Simulation summary

Within DFT (PBEsol), L11 silver antimony telluride is found to have a cell parameter a of 4.279 angstrom, a unit-cell edge length c of 20.39 angstrom, a D_calc of 7.471 g/cm3 and an average nearest-neighbor distance ⟨dNN⟩ of 2.965 angstrom. In the lab, it shows a = 4.295, c = 21.073 Å (neutron powder diffraction). In the lab, AgSbTe2 (Fm-3m) shows a density of 7.12 g/cm³ (X-ray density).